{"compound": "FePd₃ (112̄0) surface", "space_group": "R3̄m, no. 166", "system": "thickness t = 6.8 Å", "method": "r2SCAN meta-GGA", "average DOS within approximately ±0.2 eV of the Fermi level [states/eV per atom]": 0.797, "spin polarisation near the Fermi level [%]": -43.25, "maximum spin magnetic moment on a single atom [Bohr magnetons]": 3.456}
{"compound": "InN₈Sc₇", "space_group": "Pmmm, no. 47", "system": "neutral In-on-Sc antisite (site 1 of 4), 32-atom supercell, referenced to the pure elements", "method": "DFT (PBEsol)", "formation energy E_f [eV]": 4.80}
{"compound": "Hf₃S₃Se₅Zr", "space_group": "P1, no. 1", "system": "substitutional I on the Se site (site 1 of 5), site fraction 1/10", "method": "rev-vdW-DF2", "substitutional energy [eV]": 0.20}
{"compound": "alpha-titanium monoxide", "space_group": "C2/m, no. 12", "method": "OFR2", "remark": "doubtful: it includes the strain energy of another functional's geometry", "formation energy per atom [eV atom⁻¹]": -2.65, "measured": "formation enthalpy -2.812 eV/atom (298 K, Kubaschewski thermochemical tables)"}
{"compound": "Hg₅SSeTe₃", "space_group": "Cm, no. 8", "method": "r2SCAN meta-GGA", "calculated HOMO-LUMO gap [eV]": 0.000}
{"compound": "CaYZn₄", "space_group": "Immm, no. 71", "method": "r2SCAN+SOC", "volume per atom [Å^3/atom]": 20.5}
{"compound": "Au₆Mg", "space_group": "P4/mmm, no. 123", "system": "substitutional Ag on the Au site (8-fold site), site fraction 1/24", "method": "r2SCAN meta-GGA", "substitutional energy [eV]": 0.03}
{"compound": "CoIr₃", "space_group": "P6̄m2, no. 187", "system": "substitutional Al on the Co site, site fraction 1/9", "method": "DFT (PBEsol)", "average DOS within approximately ±0.4 eV of the Fermi level [states/eV per atom]": 1.123, "spin polarisation near the Fermi level [%]": -0.55, "total spin moment per cell [Bohr magnetons]": 13.86, "maximum spin magnetic moment on a single atom [Bohr magnetons]": 1.634}
{"compound": "Co₂Pt₃ (110) surface", "space_group": "I4/mmm, no. 139", "system": "thickness t = 7.6 Å", "method": "DFT (PBEsol)", "work function Φ [eV]": 5.32}
{"compound": "CdHgZnSe3", "space_group": "P1", "system": "neutral Zn vacancy (site 1 of 2), 24-atom cell", "method": "DFT (PBEsol)", "average outward relaxation of the first-neighbor shell around the defect [Å]": -0.120, "maximum atomic displacement in the host lattice [Å]": 0.170}
{"compound": "CIn₂OTi₄", "space_group": "P3̄m1, no. 164", "system": "substitutional N on the C site, site fraction 1/4", "method": "r2SCAN meta-GGA", "cell length a [Å]": 3.095, "c-axis length [Å]": 14.08, "average nearest-neighbor distance at the 6-coordinate dopant site [Å]": 2.097, "volume change per atom [%]": -0.633}
{"compound": "rutile ruthenium dioxide", "system": "substitutional Co on the Ru site, dopant: Co, 12.5%", "method": "AM05", "average DOS within approximately ±0.4 eV of the Fermi level [states/eV per atom]": 0.636}
{"compound": "Ba4AgAuO6", "space_group": "Cmcm", "system": "Cl substituting for O (site 3 of 3), 1 in 12", "method": "HSE06 hybrid DFT", "remark": "doubtful: it includes the strain energy of another functional's geometry", "substitutional energy [eV]": 1.73}
{"compound": "Ba₂Bi₂In₃ (100) surface", "space_group": "C2/m, no. 12", "system": "thickness t = 11.5 Å", "method": "optB88-vdW", "remark": "doubtful: it includes the strain energy of another functional's geometry", "surface energy per unit area [J m⁻²]": 0.44}
{"compound": "Mo₅NbTi₂", "space_group": "I4/mmm, no. 139", "method": "r2SCAN meta-GGA", "average DOS within approximately ±0.4 eV of the Fermi level [states/eV per atom]": 0.990}
{"compound": "GaIn₂SeTe₂", "space_group": "I4mm, no. 107", "system": "neutral Se-on-Ga antisite, 30-atom supercell, referenced to the pure elements", "method": "r2SCAN meta-GGA", "formation energy E_f [eV]": 0.74}
{"compound": "tetragonal zirconium trialuminide (100) surface", "system": "thickness t = 10.0 Å", "method": "DFT (PBEsol)", "average DOS within approximately ±0.2 eV of the Fermi level [states/eV per atom]": 0.413}
{"compound": "S₂Te₂VW", "space_group": "P6̄m2, no. 187", "system": "substitutional Sb on the vanadium site, site fraction 1/4", "method": "r2SCAN+D3(BJ)", "cell length a [Å]": 3.439, "c-axis length [Å]": 12.89, "average nearest-neighbor distance at the 6-coordinate dopant site [Å]": 2.600, "volume change per atom [%]": 3.679}
{"compound": "In₄S₂Se₃Te", "system": "neutral Te-on-S antisite (site 1 of 2) in a sheet, supercell of 20 atoms", "method": "HLE16", "remark": "doubtful", "EA [eV]": 6.40}
{"compound": "ScFe12", "space_group": "I4/mmm", "system": "Cr substituting for Fe (site 3 of 3), 1 in 24", "method": "DFT (PBEsol)", "remark": "doubtful", "average DOS within approximately ±0.4 eV of the Fermi level [states/eV per atom]": 1.233, "spin polarisation near the Fermi level [%]": 7.98, "total spin moment per cell [Bohr magnetons]": 39.8, "maximum spin magnetic moment on a single atom [Bohr magnetons]": 2.288}
{"compound": "In3AlSb4", "space_group": "R3m", "system": "Se substituting for Sb (site 2 of 8), 12.5% Se", "method": "DFT (PBEsol)", "calculated HOMO-LUMO gap [eV]": 0.000}
{"compound": "AuCuSn₂", "space_group": "P1̄, no. 2", "system": "substitutional Pt on the Au site (site 1 of 2), site fraction 1/6", "method": "N12", "remark": "doubtful: it includes the strain energy of another functional's geometry", "substitutional energy [eV]": -0.91}
{"compound": "O₈Si₃Ti", "space_group": "P3, no. 143", "system": "neutral vacant O site (site 1 of 4), 36-atom supercell, referenced to the pure elements", "method": "r2SCAN meta-GGA", "formation energy E_f [eV]": 5.74}
{"compound": "GeNi₂Pd₂Si", "space_group": "P4mm, no. 99", "system": "neutral vacant Pd site (next to 4 Ge, 4 Ni, 4 Pd and 1 Si), supercell of 24 atoms", "method": "HSE06 hybrid DFT", "average DOS within approximately ±0.4 eV of the Fermi level [states/eV per atom]": 0.176}
{"compound": "NiB4", "space_group": "R-3m", "method": "r2SCAN meta-GGA", "formation energy per atom [eV atom⁻¹]": -0.03}
{"compound": "fluorite-type In₂Pt", "system": "substitutional Sn on the Pt site, dopant: Sn, 25%", "method": "r2SCAN meta-GGA", "cell length a [Å]": 6.545, "average nearest-neighbor distance at the 8-coordinate dopant site [Å]": 2.974, "volume change per atom [%]": 6.726}
{"compound": "Al₂CaCu₂ (100) surface", "space_group": "I4/mmm, no. 139", "system": "thickness t = 8.3 Å", "method": "HSE06 hybrid DFT", "remark": "doubtful", "average DOS within approximately ±0.2 eV of the Fermi level [states/eV per atom]": 0.402}
{"compound": "AgBaScSe₃", "space_group": "P2₁/m, no. 11", "method": "HSEsol", "calculated band gap Eg [eV]": 1.42}
{"compound": "N₂TeZr₂ (112̄0) surface", "space_group": "P6₃/mmc, no. 194", "system": "thickness t = 3.7 Å", "method": "r2SCAN meta-GGA", "valence band maximum below the vacuum level [eV]": 5.68}
{"compound": "Al₂As₃Ga₂P", "space_group": "Pmm2, no. 25", "method": "WC", "formation energy per atom [eV atom⁻¹]": -0.40}
{"compound": "monoclinic magnesium tungstate", "method": "DFT-LDA", "remark": "doubtful: it includes the strain energy of another functional's geometry", "formation energy per atom [eV atom⁻¹]": -2.81, "measured": "formation enthalpy -1515.9 kJ/mol, or -2.6185 eV/atom (monoclinic, 298.15 K)"}
{"compound": "BaGe₂YZn₂ (112̄0) surface", "space_group": "P3̄m1, no. 164", "system": "thickness t = 6.4 Å", "method": "HSE06 hybrid DFT", "average DOS within approximately ±0.2 eV of the Fermi level [states/eV per atom]": 0.342}